LaMnPO [P4/nmm] was studied in HSE06 hybrid DFT, where its computed direct gap E$_{g}$^dir equals 1.83 eV. In experiments on LaMnPO (P4/nmm), the band gap is 1.0 eV (295 K, infrared transmission). Within HSE06 hybrid DFT, AgBr [P-3m1] (spin-paired calculation) is found to have a computed direct gap E$_{g}$^dir of 1.39 eV and a ρ$_{calc}$ of 5.38 g/cm3. Measurements on AgBr (face centered cubic, Fm-3m) find a density of 6.47 g/cm³. Measurements on AgBr (phase not stated) find a smallest direct gap of 4.44 eV (4.2 K, exciton peak plus binding energy, optical absorption). Within DFT (PBE), chalcopyrite NaPN2 [I-42d] is found to have a computed direct gap E$_{g}$^dir of 4.83 eV. Within r2SCANh, PbS [Cmcm] is found to have a computed direct gap E$_{g}$^dir of 2.00 eV and a ρ$_{calc}$ of 7.45 g/cm3. Experimentally, PbS (galena, Fm-3m) has a density of 7.597 g/cm³ (298 K). Experimentally, PbS (rocksalt, Fm-3m) has a smallest direct gap of 0.41 eV (300 K). Within r2SCAN+rVV10, LaTeF [P4/nmm] is found to have a computed direct gap E$_{g}$^dir of 1.02 eV. Within HSE06 hybrid DFT, LaLuN$_{2}$ [R-3m] is found to have a computed direct gap E$_{g}$^dir of 1.13 eV, a ρ$_{calc}$ of 8.95 g/cm3 and an energy above the convex hull of competing phases of 83 meV/atom. K3InBrCl3 [Pm-3m] was studied in HSE06 hybrid DFT, where its computed direct gap E$_{g}$^dir equals 3.14 eV. Cr$_{2}$OF$_{5}$ [I-4m2] was studied in r2SCAN+U, where its computed direct gap E$_{g}$^dir equals 0.88 eV. Within r2SCAN+U, pyrochlore Tb$_{2}$Mn$_{2}$O$_{7}$ (remark: 4f levels left out) is found to have a computed direct gap E$_{g}$^dir of 1.72 eV. SiTe$_{2}$ [C222] was studied in rev-vdW-DF2, where its computed direct gap E$_{g}$^dir equals 0.42 eV. Li$_{2}$BaCdAs$_{2}$ [Pmc2$_{1}$] was studied in HSE06 hybrid DFT, where its computed direct gap E$_{g}$^dir equals 1.06 eV. Within r2SCAN+U, FeGa2O4 [P21/m] is found to have a computed direct gap E$_{g}$^dir of 0.73 eV.